DFT results

With GGA-PBE, we obtain for the neutral point defect Al_As in Al₃PAs₂ (space group I4̄m2) (30 atoms/cell) a computed maximum bandgap in the neighbourhood of the Fermi energy of 0.502 eV and a computed energy separation between the highest filled and lowest empty states of 0.000 eV.
Calculations on the point defect Li_Mg in cadmium dolomite (MgCdC₂O₆) (1-in-4 replacement) with PBE+D3 yield a total spin magnetic moment of the cell of 1 Bohr magnetons and a largest local magnetic moment (spin contribution) of 0.070 Bohr magnetons.
With GGA-PBEsol, we obtain for the (100) facet of Ta₂Mo₂CN (space group I4̄m2) (6.5 Å thick film) a nearest-neighbor distance averaged over all atoms of 2.081 Å, a vertical distance between the film's topmost and bottommost nuclei of 4.749 Å and a min. internuclear distance of 2.014 Å.
Calculations on the (010) facet of TaMo₄ (space group Fmmm) (9.1 Å thick film) with PW91 yield a density of states within about 0.2 eV of the Fermi energy of 0.875 states/eV per atom.
Calculations on the (010) surface of beta-AuSe (space group C2/m) (3.7 Å film) with r²SCAN yield a vacuum work function of 4.31 eV.
With PET-OMat-S (machine-learned potential), we obtain for CoZn (space group P6̄m2) a V/N of 12.2 Å³/atom.
Calculations on Ti substituting for Zr (next to 12 Al, 1 Ca and 3 Zr) in SrCaZr2Al8 (space group R3m) (1 in 8) with GGA-PBEsol yield a density of states within about 0.4 eV of the Fermi energy of 0.488 states/eV per atom.
With r²SCAN, we obtain for In₂AlGaP₂As₂ (space group Fmm2) an average nearest-neighbor distance around Al (CN = 4) of 2.432 Å.
With r²SCAN, we obtain for the point defect Sb_S (next to 2 In and 1 Sn) in In₄SnS₈ (space group R3m) (1-in-16 replacement) (remark: doubtful: it includes the strain energy of another functional's geometry) a substitutional energy of 2.34 eV.
With DFT-LDA, we obtain for the point defect Sn_Al in AgSb₂AlTe₅ (space group P3m1) (1-in-4 replacement) a density of states within about 0.4 eV of the Fermi energy of 0.272 states/eV per atom.
Experiment gives Sr3NSb (Pm-3m) a band gap of 1.15 eV (powder, diffuse reflectance). Calculations on antiperovskite Sr₃NSb with GGA-PBEsol yield a computed energy gap of 0.27 eV.
Calculations on a neutral Cs vacancy in CsRbGeF6 (space group F-43m) (36-atom cell) with GGA-PBEsol yield a total spin magnetic moment of the cell of 1 Bohr magnetons and a largest local magnetic moment (spin contribution) of 0.048 Bohr magnetons.
With GGA-PBEsol, we obtain for a neutral Co vacancy (site 3 of 4) in TiTa2NbCo8 (space group P3m1) (36-atom cell, from the pure elements) a formation enthalpy of 2.23 eV.
Experimentally, MgZnO2 (alloy, P63mc) has a band gap of 4.5 eV (film). Calculations on MgZnO₂ (space group P3m1) with BLYP yield a computed maximum bandgap in the neighbourhood of the Fermi energy of 1.896 eV and a computed energy separation between the highest filled and lowest empty states of 1.896 eV.
Calculations on TiSnS₄ (space group Imma) with PET-OMat-S (machine-learned potential) yield a K_0 of 40 GPa.
With GGA-PBEsol, we obtain for CoIr₂Al₃ (space group P3̄m1) a G_Hill of 104.8 GPa, a VRH Young's modulus of 272.6 GPa, a highest phonon frequency at q = 0 for the cell used in the calculation of 363.8 cm⁻¹, an intraband plasma frequency ω_p (isotropic average) of 4.279 eV, an intraband plasma frequency ω_p (E ∥ ab) of 4.283 eV and a free-carrier plasma energy in the c direction of 4.272 eV.
With GGA-PBEsol, we obtain for the neutral point defect V_B (site 1 of 3) in Fe₃CoB₄ (space group Amm2) (pure-element reservoirs, 24-atom supercell) a formation enthalpy of 1.52 eV.
With GGA-PBE, we obtain for a neutral Al vacancy (site 3 of 4) in Al4N3P (space group Pm) (under +1.5% of biaxial strain in the (001) plane (on the ordered crystal's own axes), 32-atom cell) an average outward displacement of the defect's nearest neighbors of 0.271 Å and a maximum host-atom displacement of 0.654 Å.
With GGA-PBE, we obtain for the (001) facet of BaSi (space group Cmcm) (12.5 Å thick film) a nearest-neighbor distance averaged over all atoms of 2.903 Å, a vertical distance between the film's topmost and bottommost nuclei of 11.06 Å and a min. internuclear distance of 2.389 Å.
Calculations on the (112̄0) facet of TiSiC₂ (space group P6₃mc) (4.8 Å thick film) with GGA-PBEsol yield a surface energy per unit area of 2.30 J/m2.
Calculations on Ir₃PtAg₄ (space group P6̄m2) with GGA-PBE yield a magnetic moment of 0.13 μB/atom.
Calculations on a neutral Zr-on-Hf antisite in Hf2ZrSe6 (space group P-3m1) (36-atom cell) with rev-vdW-DF2 yield a computed energy separation between the highest filled and lowest empty states of 0.141 eV.
Calculations on the (112̄0) facet of Ge₃C (space group P3m1) (3.6 Å thick film) with GGA-PBE (remark: doubtful: it includes the strain energy of another functional's geometry) yield a surface energy per unit area of 0.35 J/m2.
With PET-MAD-S 1.6 (machine-learned potential), we obtain for the neutral point defect Zr_Hf (site 2 of 2) in Hf₄ZrC₅ (space group R3̄m) (pure-element reservoirs, 30-atom supercell) a formation enthalpy of 0.13 eV.
Calculations on a neutral Zn-on-Mg antisite (site 1 of 2) in MgCdZnO3 (space group P3m1) (36-atom cell, from the pure elements) with MACE-MPA-0+D3(BJ) (machine-learned potential) yield a formation enthalpy of 2.45 eV.
Measurements on SbSI (Pnma) find a band gap of 1.89 eV (paraelectric orthorhombic Pnma, single crystal, 300 K, optical absorption spectroscopy). With HSE06@PBE, we obtain for paraelectric SbSI (space group Pnma) a computed maximum bandgap in the neighbourhood of the Fermi energy of 2.305 eV and a computed energy separation between the highest filled and lowest empty states of 2.305 eV.
With AM05, we obtain for the (112̄0) facet of CdSiCS (space group P3m1) (8.3 Å thick film) an electron affinity χ of 3.78 eV.
With rev-vdW-DF2, we obtain for the neutral point defect Mo_Se (next to 3 Mo) in MoNbSe₄ (space group P6̄m2) (24 atoms/cell) an average outward displacement of the defect's nearest neighbors of -0.207 Å and a maximum host-atom displacement of 0.267 Å.
Experimentally, undoped ZnS (phase not stated) has a band gap of 3.68 eV (300 K). Calculations on the point defect Ga_Zn (site 3 of 5) in 15R-ZnS (20% Ga substitution) with PW91 yield a computed maximum bandgap in the neighbourhood of the Fermi energy of 1.200 eV and a computed energy separation between the highest filled and lowest empty states of 0.000 eV.
Calculations on the point defect Mn_W (next to 4 Mo and 4 W) in WMo (space group C2/m) (1-in-12 replacement) with GGA-PBEsol yield a substitutional energy of 0.58 eV.
Calculations on the (100) facet of W₂MoSi₆ (space group C2/m) (7.8 Å thick film) with r²SCAN yield a vacuum work function of 4.58 eV.
Calculations on the (100) facet of YSc₅N₆ (space group C2/m) (14.6 Å thick film) with GGA-PBE yield a nearest-neighbor distance averaged over all atoms of 2.174 Å, a vertical distance between the film's topmost and bottommost nuclei of 12.80 Å and a min. internuclear distance of 2.100 Å.